TiFeCo₂ (Fm3̄m) / PBE / calculated band gap Eg: 0.00 eV
Y₂MgCoO₆ (P2₁/c) / r2SCAN+U / calculated band gap Eg: 1.76 eV
Cs₂TiO₃ (cesium metatitanate) (Cmcm) / HSE06 / calculated band gap Eg: 5.11 eV
RbBaRuO₄ (P4/nmm) / r²SCAN / calculated band gap Eg: 0.36 eV
KAu₃Tl₂As₂ (R3̄m) / HSE06 / calculated band gap Eg: 0.77 eV
NaCrV₂O₆ (C2/c) / PBE / calculated band gap Eg: 0.00 eV
SrCaRe₂O₆ (P2₁/m) / r²SCAN / calculated band gap Eg: 1.33 eV
PdGeSe (Pca2₁) / HSE06 / calculated band gap Eg: 0.08 eV
Cs3PdSb (Cmcm) / HSE06 / calculated band gap Eg: 0.00 eV
CsCoI₃ (P6₃/mmc) / PBE / calculated band gap Eg: 0.15 eV
K₂ThP₂ (P3̄m1) / HSE06 / calculated band gap Eg: 1.74 eV
Cs₄Pb₄Sn₅ (I4mm) / PBE / calculated band gap Eg: 1.01 eV
LiNiVO₄ (lithium nickel vanadate) (P4₁22) / r2SCAN+U / calculated band gap Eg: 2.99 eV
Na4Pt2Be (I4/mmm) / r2SCAN+rVV10 / calculated band gap Eg: 0.00 eV
AgBiCu₂I₆ (C2) / HSE06 / calculated band gap Eg: 2.23 eV; vs measured: AgBiCu2I6 (rhombohedral, R-3m): band gap = 2.2 eV (film, absorption spectrum)
InGaAs₂ (I4̄2d) / G0W0 with spin-orbit coupling / calculated band gap Eg: 0.76 eV; vs measured: Ga0.5In0.5As (alloy, F-43m): band gap = 0.75 eV